Calculated properties

1. LiGeS (P3̄m1): r²SCAN average volume per atom 20.2 A^3/atom
2. Si(SO₄)₂ (P3̄): optB86b-vdW average volume per atom 11.5 A^3/atom
3. PF3 (Pnma): PBE0 average volume per atom 25.2 A^3/atom
4. PdS2 (C2/c): r2SCAN+rVV10 average volume per atom 17.9 A^3/atom [experiment: PdS2 (Pbca): volume 18.99 Å³/atom (diffraction)]
5. Sb₅Se₅S₂ (C2/m): r2SCAN+rVV10 average volume per atom 27.0 A^3/atom
6. CsTlTi₄V₆O₂₄ (P2₁): r2SCAN+U average volume per atom 15.5 A^3/atom
7. NaSnBi₃ (P2₁/m): r²SCAN average volume per atom 32.8 A^3/atom
8. KCuAl₂Te₄ (C2/c): r²SCAN average volume per atom 34.4 A^3/atom
9. LuBeCrO₄ (Pnma): r²SCAN average volume per atom 10.4 A^3/atom
10. MoAs₂Te₂ (P3m1): r2SCAN+rVV10 average volume per atom 25.8 A^3/atom
11. HfTiSi (P6̄2m): r²SCAN average volume per atom 17.1 A^3/atom
12. PaTcGe (Pnma): GGA-PBEsol average volume per atom 18.3 A^3/atom